SnZrHfO6 (P3m1, #156) | PBE0 | calculated band gap: 4.59 eV
MnCdSe2 (Pm, #6), +3% isotropic strain within the (100) plane | LDA | volume: 25.8 Å³ per atom
NiO (nickel oxide) (P4_2/mmc, #131), -1% [100] uniaxial strain | HSE06 | calculated band gap: 2.27 eV [experiment: unstrained NiO (NaCl type, Fm-3m): band gap 4.0 eV (approximate experimental value)]
Sb6Al2N7P (Cm, #8) | r2SCAN | density of states within about 0.4 eV of the Fermi level: 0.234 states/eV per atom
Zn2Be2STe3 (Cm, #8), +1% isotropic strain within the (001) plane | PBEsol | volume: 22.9 Å³ per atom
SnTiSrBaO6 (Pmmm, #47), at 2.5 GPa | PBE | lowest optical phonon at the zone centre (negative if imaginary): -238.8 cm⁻¹
fcc copper, +1% isotropic strain within the (001) plane | PBE | volume: 12.2 Å³ per atom [experiment: unstrained Cu (Fm-3m): volume 11.81 Å³/atom (diffraction)]
Al6P4SbAs (Cm, #8) | PET-OMAD-S+D3(BJ) (machine-learned potential) | shear modulus (Hill average): 38.33 GPa | Young's modulus (Hill average): 98.89 GPa | Poisson's ratio (Hill average): 0.290 | Vickers hardness (empirical estimate): 5.787 GPa | longitudinal speed of sound in a polycrystal: 6.458 km/s | transverse speed of sound in a polycrystal: 3.511 km/s
MnTe (manganese telluride) (P6_3/mmc, #194), +2.4% isotropic strain within the (0001) plane | PBE | density of states within about 0.2 eV of the Fermi level: 1.208 states/eV per atom | mean Fermi velocity: 2.315 10⁵ m/s | spin polarisation near the Fermi level: -35.03 % | largest spin moment on one atom: 2.378 μB [experiment: unstrained MnTe (NiAs type, P63/mmc): ordered moment 5 μB (for Mn)]
TiW4Ru5 (P4/mmm) | PET-OMAD-S (machine-learned potential) | volume: 14.4 Å³ per atom
ordered Hf0.75Ti0.25O2 (I-42m, #121), +2.4% [110] uniaxial strain | GLLB-SC (remark: doubtful) | mean electron mass: 3.47 electron masses
Mo2W2Nb3 (Fmm2, #42), +1.5% isotropic strain within the (001) plane | r2SCAN | density of states within about 0.2 eV of the Fermi level: 0.642 states/eV per atom | energy relative to the unstrained cell: 6.617 meV/atom | mean in-plane stress, positive in tension: 4.423 GPa
CrF2 (chromium(II) fluoride) (P2_1/c, #14), +2.25% [100] uniaxial strain | LAK | mean electron mass: 2.56 electron masses
SnBi2Au2Sb (Pmm2, #25) | MACE-MPA-0 (machine-learned potential) (remark: doubtful: it relaxed to a cell whose proportions differ from the given one's by over 8%) | energy of formation: -0.04 eV per atom
Zr2ScC3 (I4/mmm, #139), +3% isotropic strain within the (110) plane | BLYP | density of states within about 0.2 eV of the Fermi level: 0.373 states/eV per atom | energy relative to the unstrained cell: 26.87 meV/atom | mean in-plane stress, positive in tension: 9.965 GPa
SnF2 (stannous fluoride) (P4_12_12, #92), -1% isotropic strain within the (110) plane | rev-vdW-DF2 (remark: doubtful: it includes the strain energy of another functional's geometry) | energy relative to the unstrained cell: -3.108 meV/atom
Ba2ZrTiO6 (Pmm2) | PBEsol | longest distance from Ba to its first shell of neighbours: 2.994 Å
RuFe (P4/nmm, #129) | MACE-MPA-0 (machine-learned potential) | elastic constant C44: 172.6 GPa | Poisson's ratio (Hill average): 0.258 | longitudinal speed of sound in a polycrystal: 6.099 km/s | transverse speed of sound in a polycrystal: 3.482 km/s | elastic Debye temperature: 493.0 K
Ti3WSi4 (Pmm2, #25), +1% isotropic strain within the (001) plane | PBE | longest distance from Ti to its first shell of neighbours: 3.041 Å | strain normal to the (001) plane: -0.908 %
WC-type niobium nitride, at 6 GPa | AM05 | volume: 10.6 Å³ per atom [experiment: NbN (P-6m2) at ambient pressure: volume 10.44 Å³/atom (diffraction)]
MoTe2 (molybdenum ditelluride) (P2_1/m, #11) | r2SCAN+rVV10 | density of states within about 0.4 eV of the Fermi level: 0.295 states/eV per atom
Ru2RhPt (P3m1) | PBE | energy of formation: 0.03 eV per atom
RuSi2 (P6/mmm) | PET-OMat-S (machine-learned potential) | energy relative to the fluorite structure: 551.4 meV/atom
YGe2SbTe5 (P3m1, #156), +1.6% [0001] uniaxial strain | HSE06@PBE | calculated smallest direct gap: 0.889 eV